DFT results

Calculations on PtAg3 in Pm-3m with WC yield a heat of formation of 0.01 eV/atom. With DFT-PBEsol, we obtain for PdIrMn2 in No. 12 (-1% biaxial strain in the (001) plane) a density of states within about 0.4 eV of the Fermi energy of 1.015 states/eV per atom, a maximum site-projected spin moment of 2.912 μB, an energy relative to the unstrained structure of 2.596 meV per atom and a mean in-plane stress (negative in compression) of -3.058 GPa. With DFT-PBEsol, we obtain for nickel disilicide (NiSi2) in No. 140 (+1.6% biaxial strain in the (001) plane) a unit-cell parameter a of 5.596 angstrom, a cell length c of 4.802 angstrom, a crystal density of 5.075 g/cm3, a mean nearest-neighbour distance of 2.423 angstrom, a shortest Ni–neighbor distance in the first coordination shell of 2.401 angstrom and a longest center-to-vertex distance in the Ni coordination polyhedron of 2.433 angstrom. As measured, unstrained NiSi2 (cubic, Fm-3m) has a density of 4.89 g/cm³. Calculations on MoTi4CN4 in No. 44 (+2.25% uniaxial strain along [010], other dimensions held) with SevenNet-0 (machine-learned potential) yield an energy relative to the unstrained structure of 7.639 meV per atom and a uniaxial stress (+ tensile, − compressive) of 10.60 GPa. With DFT-PBE, we obtain for HfPbO2S in No. 123 (at 2.5 GPa) an average volume per atom of 17.3 Å³/atom. With PBE+D3(BJ), we obtain for 1T-hafnium disulfide in No. 164 (+1.6% biaxial strain in the (0001) plane) a softest optical mode frequency at q = 0 (negative if unstable) of 147.8 cm⁻¹, an average high-frequency dielectric constant of 8.609 and a long-wavelength index of refraction (isotropic average) of 2.934. In experiments on unstrained HfS2 (P-3m1), the electronic permittivity is 6.2 (in the basal plane) and the refractive index is 2.49. With PET-OMAD-S (machine-learned potential), we obtain for PtIrGeSi in No. 6 (+3% biaxial strain in the (001) plane) an average volume per atom of 15.5 Å³/atom. Calculations on Ga4SbAs3 in No. 156 with DFT (r2SCAN) yield an average volume per atom of 24.3 Å³/atom. Calculations on InScO3 in P63/mmc with DFT-PBEsol yield a CBM effective mass of 0.29 mₑ. Calculations on BiInS2Te in Imm2 (at 1 GPa) with PET-OMAD-S (machine-learned potential) yield an average volume per atom of 28.7 Å³/atom. With SevenNet-l3i5 (machine-learned potential), we obtain for Al2Y3 in No. 136 (+2.4% uniaxial strain along [001]) (remark: doubtful: this method may have relaxed the cell to another structure than the given one) an energy relative to the unstrained structure of -0.603 meV per atom and a uniaxial stress (+ tensile, − compressive) of -0.989 GPa. With PET-OMAD-S (machine-learned potential), we obtain for FeSbAs in No. 31 (+1% biaxial strain in the (001) plane, other dimensions held) (remark: without LO-TO splitting) a highest optical phonon frequency at Γ of 298 cm⁻¹. With DFT-PBE, we obtain for InTaS2 in No. 194 a crystal density of 6.929 g/cm3, a mean nearest-neighbour distance of 2.588 angstrom, a unit-cell parameter a of 3.334 angstrom, a cell length c of 17.92 angstrom and an average nearest-neighbor distance at the 2-coordinate In site of 2.921 angstrom. With MACE-MPA-0 (machine-learned potential), we obtain for potassium telluride (K2Te) in No. 225 (-1% biaxial strain in the (110) plane) an average volume per atom of 45.8 Å³/atom. Experimentally, unstrained K2Te (Fm-3m) has a volume of 45.15 Å³/atom (diffraction). Calculations on MoNbS2Se2 in No. 156 (-1.2% biaxial strain in the (0001) plane) with GFN1-xTB (tight binding) yield a density of states within about 0.2 eV of the Fermi energy of 0.758 states/eV per atom, an energy relative to the unstrained structure of 2.234 meV per atom and a mean in-plane stress (negative in compression) of -1.832 GPa. Calculations on Sc2BiLaO6 in No. 164 with MACE-MPA-0 (machine-learned potential) yield an average volume per atom of 15.1 Å³/atom.